First-principles data

[HISS] Ni₄Cu₃Zn in I4/mmm, no. 139, (100) surface, 9.9 Å film: computed band gap = 0.0 eV
[PBEsol] Ag₄Al in I4/m, no. 87, (100) surface, 9.5 Å film: computed band gap = 0.0 eV
[r2SCAN+D3(BJ)-ATM] CaZn2Si2 in I4/mmm, (100) surface, 8.3 Å film: computed band gap = 0.0 eV
[HSE06] V₁₀Mo in C2/m, no. 12, (001) surface, 16.8 Å film: computed band gap = 0.0 eV
[HSE06] CeRh₂Ge₂ in I4/mmm, no. 139, (100) surface, 6.2 Å film: computed band gap = 0.0 eV
[HISS] Pt₂ZnGa₂ in P4/mbm, no. 127, (100) surface, 6.9 Å film: computed band gap = 0.0 eV
[HSE06] ZrPt₂Si₂ in P4/nmm, no. 129, (100) surface, 7.8 Å film: computed band gap = 0.0 eV
[HSE06] ScPb2BiO6 in P21/c: computed band gap = 2.7 eV
[r2SCAN+D3(BJ)] Ca₅PdAg₄ in P4/mmm, no. 123, (101) surface, 14.1 Å film: computed band gap = 0.0 eV
[PBEsol] monoclinic wolframite ScNbO₄, (110) surface, 7.3 Å film: computed band gap = 3.1 eV; vs measured: bulk ScNbO4 (monoclinic wolframite-type, P2/c): band gap 4.8 eV (powder, UV-vis diffuse reflectance)
[MS-B86bl] MnC₂O₆ in R3̄, no. 148: computed band gap = 2.1 eV
[LDA] Ti₂TaMo₂ in R3̄m, no. 166, (0001) surface, 13.9 Å film: computed band gap = 0.0 eV
[HSE06] V₂Mo in I4/mmm, no. 139, (110) surface, 10.6 Å film: computed band gap = 0.0 eV
[WC] Fe5Co4Ge in C2/m: computed band gap = 0.0 eV
[HSE06] RhCoCu₂Al₆ in P3m1, no. 156: computed band gap = 0.0 eV
[HSE06] La₅YSb₆ in C2/m, no. 12, (010) surface, 20.4 Å film: computed band gap = 0.0 eV
[SOGGA] MgZr₃Co₄ in C2/m, no. 12: computed band gap = 0.0 eV
[r2SCAN] MoNbSe4 in Pmma: computed band gap = 0.0 eV
[PBEsol] YPtAg in Cmcm, no. 63, (010) surface, 14.3 Å film: computed band gap = 0.0 eV
[HSE06] Hf₃Pd₂NiGaAl₂, film, in (010) orientation,, about 12 Å thick ({10-10} on the underlying hexagonal axes), with Pt for the outermost Pd: computed band gap = 0.0 eV
[r2SCAN] LiO in P-6m2: computed band gap = 2.4 eV; vs measured: LiO (P63/mmc): optical gap 3.0 eV (powder, 295 K, UV/Vis diffuse reflectance)
[HSE06] TaNb₂Al in P4/mmm, no. 123, (110) surface, 9.5 Å film: computed band gap = 0.0 eV
[r2SCAN] Zr₅FeZn₄ in P4/mmm, no. 123, (110) surface, 9.2 Å film: computed band gap = 0.0 eV
[HSE06] SnGeSeTe in Pm, no. 6: computed band gap = 0.8 eV
[r2SCAN+D3(BJ)] In₂HfO₅ in Cmcm, no. 63: computed band gap = 3.1 eV
[HISS] LaZrCu in Cmcm, no. 63: computed band gap = 0.0 eV
[HSEsol] BaIr2As2 in I4/mmm: computed band gap = 0.0 eV
[WC] MgNbRuAl in F4̄3m, no. 216: computed band gap = 0.3 eV
[vdW-DF-cx] Cs₂LiAgCl₄ in P4mm, no. 99: computed band gap = 2.7 eV
[HSE06] Cu₂CdGeSTe₃ in Cm, no. 8: computed band gap = 0.8 eV
[sX-LDA] RhAsS in P2₁3, no. 198, (001) surface, 14.4 Å film: computed band gap = 0.7 eV; vs measured: bulk RhAsS (phase not stated): band gap 1.2 eV
[r2SCANh] Cd₂SnSe₃S in Cm, no. 8: computed band gap = 2.2 eV